compound; space group; case; functional; result; measured
F₅O₇Ta₄; C2/m, monoclinic; -; r²SCAN; magnetic moment 0.0 μB per atom; -
GeO₄V₂; Fd3̄m, cubic; -; r2SCAN+U; "largest atomic moment 2.16 μB; magnetisation 0.00 T; lead of parallel spins over the best other order -277 meV per magnetic atom"; -
Y3ZrO6; R-3; -; HSE; calculated least direct gap 1.08 eV; -
ZnBe2Te3; Imm2; -; r²SCAN; formation energy -0.5 eV per atom; -
Al₄Cu; Cmmm, orthorhombic; -; G0W0@r2SCAN; "lifetime of electrons at 2 eV by G0W0 9.8 fs; inelastic mean free path of electrons at 2 eV by G0W0 11.7 nm; inelastic mean free path of electrons at 5 eV by G0W0 2.9 nm; lifetime of holes at 2 eV by G0W0 10.4 fs; inelastic mean free path of holes at 2 eV by G0W0 11.8 nm"; -
O₂Si; R32, rhombohedral; -; r²SCAN; volume 16 Å³ per atom; O2Si (P3221): volume 12.57 Å³/atom (diffraction)
Al₂BeHfN₄; Pc, monoclinic; -; DD-r2SCANH with spin-orbit coupling; calculated band gap 5.5 eV; -
ErHS; P6̄m2, hexagonal; temperature: 300, grain: 20; HSE; "lattice thermal conductivity in its best direction at 300 K by the Boltzmann equation in HSE06 23.75 W/(m K); mean lattice thermal conductivity with one isotope of each element at 300 K by the Boltzmann equation in HSE06 23.67 W/(m K); share of the heat-carrying phonons' scattering that is by four-phonon collisions at 300 K by the Boltzmann equation in HSE06 4.2 %; free path beyond which half of the heat is carried at 300 K by the Boltzmann equation in HSE06 97.9 nm; lattice thermal conductivity along a at 300 K by the Boltzmann equation in HSE06 23.75 W/(m K); lattice thermal conductivity along b at 300 K by the Boltzmann equation in HSE06 23.75 W/(m K)"; -